Q: What does r2SCAN meta-GGA give for GaF3 (gallium(III) fluoride) (#63)?
A: The G-modulus is 48.1 GPa, the Young's modulus (Y) is 108 GPa, the Poisson's ratio is 0.12, the mass density is 3.90 g/cc, the bulk modulus under hydrostatic loading is 46.6 GPa and the universal anisotropy index A^U is 1.2.
When GaF3 (R-3c) is measured, the bulk modulus is 28 GPa (powder, angle-dispersive X-ray diffraction up to 10 GPa). When GaF3 (trigonal, R-3c) is measured, the density is 4.47 g/cm³ (heated in F2 at 630 C).

Task: estimate the r²SCAN+U result for MnSeO4 (manganese(II) selenate) (#31).
Answer: hole eff. mass (a direction) 4.9 m0, hole eff. mass (c direction) 12 m0 and mh* (∥ b) 32 m0

Q: What does r2SCAN meta-GGA give for titanium gold antimonide (Ti5AuSb3) (#193)?
A: The width of the photon-energy range with hyperbolic dispersion is 0.00 eV and the ⟨ε2^inter⟩ (800–2500 nm) is 40.

Q: What does r²SCAN+U shifted to the HSE06 gap give for NiTl2GeO6 (#12)?
A: The refractive index at 589 nm nearly normal to the bc plane is 2.50, the refractive index for 589 nm light polarised parallel to the b-axis is 2.60 and the index of refraction at 589 nm for light polarized 10° from the c-axis is 2.64.